Task: estimate the revPBE+D3 result for orthorhombic GdPd in Cmcm (remark: in its own antiferromagnetic order).
Answer: net moment 0.00 μB per atom

Q: What does LAK give for MnGeAs2 in I-42d (remark: in its own antiferromagnetic order)?
A: The net moment is 0.00 μB per atom.

Q: What does HSEsol give for monoclinic TaNi3?
A: The net moment is 0.00 μB per atom.

Task: estimate the r2SCANh result for A15 Cr3Ga in Pm-3n (remark: in its own antiferromagnetic order).
Answer: net moment 0.00 μB per atom

Q: What does r2SCAN0 give for ThRh3 in Pm-3m?
A: The net moment is 0.00 μB per atom.

Task: estimate the HSE06 hybrid DFT result for thiospinel CuV2S4.
Answer: net moment 0.44 μB per atom

Task: estimate the revPBE+D3 result for rock-salt vanadium(II) oxide (remark: in its own antiferromagnetic order).
Answer: net moment 0.00 μB per atom

Task: estimate the HSE06 hybrid DFT result for MgCu2-type TmPt2 (remark: 4f moments left out).
Answer: net moment 0.06 μB per atom

Experimentally, Ba2CoWO6 (Fm-3m) has a saturation moment per atom of 0.21 μB (in a saturating field, 1.6 K, pulsed-field magnetization).
Q: What does revPBE give for Ba2CoWO6 in Fm-3m (remark: in its own antiferromagnetic order)?
A: The net moment is 0.00 μB per atom.

Task: estimate the r2SCANh result for GGG garnet (remark: in its own antiferromagnetic order).
Answer: net moment 0.00 μB per atom

Task: estimate the r2SCAN+D4 result for cubic AlV4S8 in F-43m.
Answer: net moment 0.38 μB per atom

Q: What does r2SCANh give for B2 zirconium cobalt?
A: The net moment is 0.49 μB per atom.

Q: What does vdW-DF-cx give for tetragonal CeCoIn5 in P4/mmm?
A: The net moment is 0.12 μB per atom.

Task: estimate the r2SCAN+D4 result for chromium germanium carbide MAX phase.
Answer: net moment 0.12 μB per atom

Task: estimate the r2SCAN+U result for hexagonal holmium manganite in P63cm (remark: 4f moments left out).
Answer: net moment 0.27 μB per atom

Task: estimate the B3LYP result for Heusler-type trimanganese silicide.
Answer: net moment 0.87 μB per atom

As measured, Ni3Al (Pm-3m) has a saturation moment per atom of 0.0563 μB (magnetization measurement).
Q: What does optB88-vdW give for gamma′-trinickel aluminide in Pm-3m?
A: The net moment is 0.18 μB per atom.

Task: estimate the HSEsol result for perovskite potassium cobalt trifluoride (remark: in its own antiferromagnetic order).
Answer: net moment 0.00 μB per atom

Q: What does HSE06+D3 give for orthorhombic ferric oxychloride in Pmmn (remark: in its own antiferromagnetic order)?
A: The net moment is 0.00 μB per atom.

Q: What does DFT (PBE) give for cubic Yb2CdS4 in Fd-3m (remark: in its own antiferromagnetic order)?
A: The net moment is 0.00 μB per atom.

Q: What does PBE0 give for half-Heusler niobium iron antimonide?
A: The net moment is 0.00 μB per atom.

Task: estimate the B3LYP result for half-Heusler titanium cobalt antimonide.
Answer: net moment 0.00 μB per atom

Q: What does optB88-vdW give for TiBr2 in P-3m1 (remark: in its own antiferromagnetic order)?
A: The net moment is 0.00 μB per atom.

In experiments on Fe2TiO4 (spinel, Fd-3m), the saturation moment per atom is 0.0514 μB.
Task: estimate the r2SCAN meta-GGA result for orthorhombic ferrous orthotitanate in Imma.
Answer: net moment 0.08 μB per atom